Simulation summary

tetragonal Cs2MgI2Cl2 in I4/mmm
functional: HSE06
Cs2MgCl4–Cs2MgI4 mixing energy (I4/mmm endmembers as reference): -5.792 meV/atom

NaLuSb2O6 in R3, on the lattice of NaLuBi2O6
functional: r2SCAN+D3(BJ)-ATM
total (electronic + ionic) dielectric constant: 16.7

monoclinic K2Cu2SeS in C2/m
functional: HSE06
density: 3.749 g/cm³
average nearest-neighbor distance: 2.657 Å
lattice parameter a: 20.50 Å
b: 4.099 Å
cell length c: 7.111 Å
conventional-cell β: 110.3 deg

BSeF in P3m1
functional: PET-MAD-S 1.6+D3(BJ) (machine-learned potential)
K0: 33 GPa

tetragonal BeAg2TiS4 in I-42m
functional: PET-OMAD-S (machine-learned potential)
ΔHf: -0.71 eV per atom

monoclinic CaZrHf2O7 in C2, -1% isotropic strain within the (001) plane
functional: r2SCAN+rVV10
strain energy: 1.820 meV/atom
mean in-plane stress σ∥ (positive = tensile): -1.954 GPa

rhombohedral MgCd3S2Se2 in R3m
functional: LDA
ΔHf: -0.77 eV per atom

Cu3Te2 in P4mm
functional: MS1
density of states within about 0.2 eV of the Fermi energy: 0.360 states/eV per atom

alpha′-Ag3In in Pm-3m
functional: PET-OMAD-S (machine-learned potential)
softest optical mode frequency at q = 0 (negative if unstable): 89.66 1/cm

tetragonal IrTiCu6 in P4/mmm
functional: PET-MAD-S 1.6 (machine-learned potential)
remark: without LO-TO splitting
ω_max(Γ): 255 1/cm

monoclinic NaPSe3 in C2/m
functional: r²SCAN
remark: doubtful
harmonic average of the effective mass of holes over crystal directions: 0.709 m0

monoclinic LiScI4 in P2/m
functional: TASK
remark: doubtful
harmonic average of the effective mass of holes over crystal directions: 0.937 m0

rhombohedral ordered K2S0.5Se0.5 in R-3m
functional: HSE06
theoretical minimum vertical band gap: 3.122 eV

tetragonal Ga6P2As3Sb in P-4m2
functional: PBEsol
remark: without LO-TO splitting
ω_max(Γ): 351 1/cm

AgCNS in C2/c, at 12 GPa
functional: r²SCAN
softest optical mode frequency at q = 0 (negative if unstable): 25.98 1/cm
ε∞ (isotropic average): 5.804
zero-frequency electronic refractive index (directional average): 2.409

orthorhombic ZrTiHf2O8 in Immm
functional: GW (G0W0 from PBE)
theoretical Eg: 4.33 eV

rhombohedral Cd3HgS2Se2 in R3m, +1% isotropic strain within the (10-10) plane
functional: PBEsol
softest optical mode frequency at q = 0 (negative if unstable): 24.11 1/cm

trigonal HfMoS3Te in P3m1, at a pressure of 1 GPa
functional: HSE06+D3(BJ)
density of states within about 0.2 eV of the Fermi energy: 0.493 states/eV per atom

orthorhombic SiSSe in Ima2, at a pressure of 2 GPa
functional: r2SCAN+D3(BJ)
softest optical mode frequency at q = 0 (negative if unstable): 88.64 1/cm

VMo3 in Immm
functional: HSE06
volume per atom: 14.8 A^3/atom

trigonal Zr2VC3 in P-3m1, lattice fixed to that of Ta2VC3
functional: revTPSS
density of states within about 0.2 eV of the Fermi energy: 0.370 states/eV per atom

hexagonal K2NaBi in P6_3/mmc
functional: r2SCAN+D3(BJ)-ATM
ΔHf: -0.54 eV per atom

monoclinic Cs4SiGeS6 in Cm, at a pressure of 2 GPa
functional: r²SCAN
theoretical Eg: 3.00 eV

trigonal Tl2Se in P-3m1
functional: vdW-DF-cx
density of states within about 0.2 eV of the Fermi energy: 0.057 states/eV per atom

rhombohedral SrNbO3 in R-3c
functional: LDA
volume per atom: 12.6 A^3/atom
measured: SrNbO3 (Pnma): volume = 13.07 Å³/atom (diffraction)

orthorhombic HfNb2Mo3 in Cmmm
functional: PBEsol
remark: without LO-TO splitting
ω_max(Γ): 235 1/cm

tetragonal Cd2NF in I4_1/amd
functional: PET-MAD-S 1.6 (machine-learned potential)
softest optical mode frequency at q = 0 (negative if unstable): -38.17 1/cm

monoclinic BaAu2As2 in P2_1/m
functional: r²SCAN
ΔHf: -0.63 eV per atom

arsenopyrite-type IrN2, uniaxial [010] strain of +2.4%, laterally clamped
functional: HSE06
remark: without LO-TO splitting
ω_max(Γ): 947 1/cm

orthorhombic ZnPt2In in Pmm2, -0.5% isotropic strain within the (010) plane
functional: MACE-MPA-0 (machine-learned potential)
softest optical mode frequency at q = 0 (negative if unstable): 29.07 1/cm

GaIn2SbTe6 in Pm
functional: r2SCAN+rVV10
volume per atom: 30.8 A^3/atom

rhombohedral Ba2LaTaO6 in R-3, uniaxial [1-100] strain of +2.4%, laterally clamped
functional: MACE-MPA-0 (machine-learned potential)
remark: without LO-TO splitting
ω_max(Γ): 718 1/cm